Calculated properties

Crystal & Symmetry & Method & Volume [Å³/atom] & lab value \\
\hline
BNNa & Pma2, #28 & r2SCAN+rVV10 & 20.3 & - \\
NbO2Ti & R-3m, #166 & DFT-r2SCAN & 11.8 & - \\
H2O3Ti & Amm2, #38 & r2SCAN+rVV10 & 8.6 & - \\
NOSc2 & P4/mmm, #123 & DFT-r2SCAN & 11.1 & - \\
Cl2GeNa2Se & Pmn21, #31 & r2SCAN+rVV10 & 22.4 & - \\
KTe3 & Cmcm & DFT-PBE & 38.8 & - \\
BrCdF & Pmmn, #59 & r2SCAN+D4 & 23.1 & - \\
Br6Pb4S & Cm, #8 & r2SCAN+rVV10 & 30.5 & - \\
PtW3 & P21/m, #11 & DFT-r2SCAN & 15.6 & - \\
double perovskite Ba2BiLuO6 & - & DFT-r2SCAN & 15.5 & - \\
Na2O3Te & P21/c, #14 & r2SCAN+rVV10 & 14.1 & volume = 14.67 Å³/atom (diffraction) \\
BaO & Cmcm, #63 & DFT-r2SCAN & 22.8 & - \\
Hf3N5Ta & Cm, #8 & DFT-r2SCAN & 12.1 & - \\
AsCo & P63/mmc, #194 & DFT-r2SCAN & 13.4 & AsCo (Cmcm): volume = 13.43 Å³/atom (diffraction) \\
K2NbO3(OH) & Cc & DFT-r2SCAN & 13.3 & - \\
BeGeN2 & Cmmm, #65 & DFT-HSE06 & 9.5 & - \\
L12 CuNi3 & - & DFT-r2SCAN & 10.7 & - \\
CaN2Sn & I-42d, #122 & DFT-HSE06 & 15.8 & - \\
Li2MgN2Zn & R3m, #160 & r2SCAN+rVV10 & 9.8 & - \\
In2LiO6Sb & R3, #146 & DFT-r2SCAN & 11.9 & - \\
BaSrI2F2 & P4mm & rev-vdW-DF2 & 27.3 & - \\
BeLi2Si2 & I41/amd, #141 & DFT-r2SCAN & 13.1 & - \\
α-Li3N & - & DFT-HSE06 & 10.7 & volume = 11.36 Å³/atom (diffraction) \\
Br2Si & Cmcm, #63 & r2SCAN+rVV10 & 32.8 & Br2Si (C2/c): volume = 34.42 Å³/atom (250 K, diffraction) \\
Ca2Pd2In & C2/c & r2SCAN+rVV10 & 22.6 & - \\
AuCl6Rb2 & Cmmm, #65 & rev-vdW-DF2 & 31.2 & - \\
Ba2TiSnO6 & R-3m & DFT-r2SCAN & 13.4 & - \\
LiCoO2 & R-3m & r2SCAN+U & 9.7 & - \\
Al4MgPt2 & R-3m, #166 & DFT-r2SCAN & 16.0 & - \\
K2SbO2(PO4) & Cmcm & DFT-r2SCAN & 15.8 & K2SbO2(PO4) (Pnma): volume = 15.32 Å³/atom (diffraction) \\
CsI3Sc & P63/mmc, #194 & DFT-r2SCAN & 41.8 & - \\
La2MgO4 & P42/ncm & DFT-r2SCAN & 13.8 & - \\